Simulation summary

* S3SeTi2 (No. 156), -1.6% isotropic strain within the (0001) plane: PBE+D3(BJ) density of electronic states g(E) within roughly 0.2 eV on either side of the Fermi level 0.272 states/eV per atom, strain energy per atom 5.059 meV/atom, average in-plane stress (tensile positive) -2.544 GPa
* PtReS2Se2 (No. 156): PBE+D3(BJ) E_f -0.06 eV/atom
* CaFe2O6Pb (No. 123): GGA-PBEsol (remark: doubtful: it includes the strain energy of another functional's geometry) E_f -1.58 eV/atom
* gallium phosphide (No. 186), cell parameters taken from InP: PBE+D4 bulk modulus B0 16 GPa; vs measured: unstrained GaP (zincblende, F-43m): bulk modulus 88.7 GPa
* AlAsInSb (No. 160): PET-MAD-S 1.6 (machine-learned potential) atomic volume 28.6 A^3/atom
* CdHgSTe (No. 156), uniaxial [0001] strain of +0.5%: GGA-PBE frequency of the lowest Γ-point optical mode (negative values denote imaginary frequencies) 23.59 cm-1
* Br2Cl3F3 (No. 8), uniaxial [010] strain of -2.4%: PBE+D3(BJ) calculated bandgap energy 1.45 eV
* fcc iron (No. 225): BLYP (remark: not the ground state; doubtful: the cell isn't fully relaxed) atomic volume 11.2 A^3/atom; vs measured: volume 11.58 Å³/atom (diffraction)
* AlO6Pr2Ti (No. 148), uniaxial [0001] strain of -0.5%: SevenNet-l3i5 (machine-learned potential) atomic volume 11.6 A^3/atom
* HfSi2V (No. 166): r²SCAN density of electronic states g(E) within roughly 0.2 eV on either side of the Fermi level 0.777 states/eV per atom, mean Fermi speed 2.835 10⁵ m/s
* Br12Cs4InNb (No. 166): PET-MAD-S 1.6 (machine-learned potential) atomic volume 35.9 A^3/atom
* KNaH4N2 (Pm), at 1.5 GPa: HSE06@PBE calculated lowest direct band-gap energy E_dir 3.345 eV
* CdCl4Zn, freestanding sheet, both in-plane lattice constants changed by +1%: HSE06@PBE conduction band minimum below the vacuum level 3.64 eV
* S5Ta2 (No. 25): GGA-PBE E_f -0.63 eV/atom
* GeHf3Si3Ta (No. 6): PET-MAD-S 1.6 (machine-learned potential) atomic volume 16.7 A^3/atom
* AgF6Ge (No. 2): LDA (remark: doubtful) E_f -2.09 eV/atom
* W3Mo3B2P2 (Amm2), +2% biaxial strain in the (001) plane, other dimensions held: PET-MAD-S 1.6 (machine-learned potential) strain energy per atom 17.75 meV/atom, average in-plane stress (tensile positive) 10.78 GPa
* Ge2O8SiSn (No. 12), +1% isotropic strain within the (001) plane: MS2 CBM effective mass 0.24 m₀
* AuLiTe (No. 194): BLYP (remark: doubtful: it relaxed to a cell whose proportions differ from the given one's by over 8%) frequency of the lowest Γ-point optical mode (negative values denote imaginary frequencies) -136.8 cm-1
* GaInN2 (No. 26): GGA-PBEsol calculated bandgap energy 0.48 eV; vs measured: In0.5Ga0.5N (alloy, wurtzite, P63mc): band gap 1.75 eV (film, 295 K, optical absorption)
* Mg2Pb3S4Se (Imm2): PET-MAD-S 1.6 (machine-learned potential) atomic volume 24.0 A^3/atom
* KNaNiF4 (Fmm2), -0.5% biaxial strain in the (001) plane: GGA-PBE atomic volume 14.4 A^3/atom
* LuNbO4 (P-4m2), at 10 GPa: HSE06@PBE calculated bandgap energy 3.90 eV
* TiHf2NbO8 (C2/m): BLYP net magnetization 0.08 Bohr magnetons per atom
* I2SSb2Se (No. 31), -2% isotropic strain within the (001) plane: PET-MAD-S 1.6+D3(BJ) (machine-learned potential) atomic volume 30.5 A^3/atom
* trigonal selenium (No. 154), P = 6 GPa: PBE+D3 atomic volume 21.6 A^3/atom; vs measured: Se (P3121) at ambient pressure: volume 27.26 Å³/atom (diffraction)
* AlNbRu6 (P4/mmm), +1.2% biaxial strain in the (001) plane: GGA-PBEsol calculated bandgap energy 0.00 eV
* B2NP (Pmm2): rev-vdW-DF2 (remark: doubtful) hole eff. mass (directional harmonic avg.) 0.477 m₀
* Mg8S7Se (P3m1): PET-OMat-S (machine-learned potential) atomic volume 23.6 A^3/atom
* GeSSe (No. 10), cell parameters taken from SnSSe: PBE+D3(BJ) average nearest-neighbor distance ⟨dNN⟩ 2.559 Å, ⟨d⟩ from the Ge site to its 6 NNs 2.580 Å
* CrLiTe2 (No. 164): PET-OMat-S (machine-learned potential) elastic stiffness coefficient c44 40.28 GPa, polycrystalline Poisson's ratio ν (Hill average) 0.180, longitudinal acoustic velocity (polycrystalline average) 3.982 km s⁻¹, speed of sound (shear waves, polycrystal) 2.487 km s⁻¹, Debye temperature from elastic constants 285.5 K
* indium arsenide, -0.8% isotropic strain within the (001) plane: r2SCAN+D3(BJ) frequency of the lowest Γ-point optical mode (negative values denote imaginary frequencies) 215.8 cm-1